Calculated properties

formula; space group; case; expt.; functional; remark; result
GaN; -; -; highest zone-centre phonon = 692 cm⁻¹ (300 K, inelastic x-ray scattering); PET-OMAD-S+D3(BJ) (machine-learned potential); without LO-TO splitting; highest zone-center phonon 690 cm⁻¹
σ-Ta2Al; P42/mnm; at 10 GPa; -; PET-OMAD-S (machine-learned potential); -; volume 16 Å³ per atom
VO2; No. 141; -; VO2 (P21/c): density = 4.65 g/cm³ (specific gravity); GGA-PBE; -; "density 4.163 g/cm³; mean distance to the nearest neighbour 1.925 Å; lattice constant a 3.770 Å; lattice constant c 9.311 Å; mean distance from the V site to its 6 nearest neighbours 1.929 Å"
Au6SnSb; No. 25; -; -; DFT-LDA; -; density of states within about 0.2 eV of the Fermi level 0.325 states/eV per atom